Formula & Space group & Case & Method & Calculated E_g [eV] & observed \\
\hline
monoclinic HfTiN2Cl2 & P2/c, monoclinic & - & HSE06 hybrid DFT & 2.24 & - \\
orthorhombic SnClF & Pnma, orthorhombic & - & HSE06 hybrid DFT & 4.24 & - \\
MgPd2Al & Fm-3m & - & r2SCAN meta-GGA & 0.00 & - \\
monoclinic NaTlAg2F6 (sodium thallium silver fluoride) & P21/c, monoclinic & - & HSE06 hybrid DFT & 2.60 & - \\
triclinic CoMn2TaO6 (cobalt manganese tantalum oxide) & P1, triclinic & - & r2SCAN meta-GGA & 0.18 & - \\
orthorhombic RbNaPtAs2 (rubidium sodium platinum arsenide) & Cmcm, orthorhombic & - & HSE06 hybrid DFT & 1.41 & - \\
rhombohedral NaF (sodium fluoride) & R3m, rhombohedral & - & DD-r2SCANH & 12.86 & NaF (NaCl structure, Fm-3m): band gap = 11.6 eV \\
orthorhombic LiBiO3 (lithium bismuth oxide) & Pccn, orthorhombic & - & r2SCANh & 1.54 & optical gap = 1.8 eV (diffuse reflectance) \\
B1 NaBr & - & - & DFT (PBE) & 4.07 & band gap = 7.1 eV \\
Sn5Sb2Te8 & P-3m1 & - & HSE06 hybrid DFT & 0.00 & - \\
tetragonal BaSrTeF2 & P4/nmm, tetragonal & - & r2SCAN+rVV10 & 2.69 & - \\
beta-AgBiSe2 & - & - & HSEsol & 0.62 & AgBiSe2 (P-3m1): band gap = 0.6 eV (at an unstated temperature) \\
monoclinic Th2HfTe7 (thorium hafnium telluride) & P21/m, monoclinic & - & HSE06 hybrid DFT & 1.07 & - \\
Na2TeO3 & Cmc21 & - & HSE06 hybrid DFT & 4.55 & - \\
orthorhombic intermetallic YCoSn & Pnma, orthorhombic & no spin & r2SCAN meta-GGA & 0.00 & - \\
orthorhombic Hf2NbO6Br & Cmcm, orthorhombic & - & HSE06 hybrid DFT & 1.84 & - \\
hexagonal NaBaP (sodium barium phosphide) & P-62m, hexagonal & - & HSE06 hybrid DFT & 1.55 & - \\
triclinic Sr4ZnBeIr2O12 & P-1, triclinic & - & r2SCAN meta-GGA & 0.46 & - \\
cubic LiIn3I6 (lithium indium iodide) & Fm-3m, cubic & - & HSE06 hybrid DFT & 1.30 & - \\
orthorhombic LaOF & Pnma, orthorhombic & - & HSE06 hybrid DFT & 6.11 & - \\
tetragonal OsBeSi (osmium beryllium silicide) & I4mm, tetragonal & - & DFT (PBE) & 0.50 & - \\
monoclinic Cs2Ca3Ge8 (cesium calcium germanide) & C2/m, monoclinic & - & r2SCAN meta-GGA & 1.09 & - \\
tetragonal K2Cd(N3)4 & I-4, tetragonal & - & DD-r2SCANH with spin-orbit coupling & 6.57 & - \\
monoclinic Cs2Mg(TeO3)2 & C2, monoclinic & - & r2SCAN+rVV10 & 3.76 & - \\
monoclinic Na2TcO3 (sodium technetium oxide) & C2/m, monoclinic & - & r2SCAN+rVV10 & 2.11 & - \\
rhombohedral B2O3 & R3, rhombohedral & - & DD-r2SCANH & 12.16 & B2O3 (amorphous): optical gap = 7.2 eV (UV absorption edge) \\
cubic YRuCdH6 (yttrium ruthenium cadmium hydride) & F-43m, cubic & - & r2SCAN meta-GGA & 0.00 & - \\
tetragonal Sc2Ir5B3 (scandium iridium boride) & P4/mbm, tetragonal & - & r2SCAN meta-GGA & 0.00 & - \\
LiCo(SO4)F & P-1 & - & r2SCAN+U & 3.74 & - \\
monoclinic MoCl3 (molybdenum chloride) & C2/m, monoclinic & - & HSE06 hybrid DFT & 3.65 & - \\
rhombohedral SiP & R-3m, rhombohedral & - & HSE06 hybrid DFT & 1.10 & SiP (Cmc21): band gap = 1.71 eV \\
orthorhombic Mg2VN3 (magnesium vanadium nitride) & Cmc21, orthorhombic & start: r²SCAN & GW (G₀W₀@r2SCAN) & 3.30 & - \\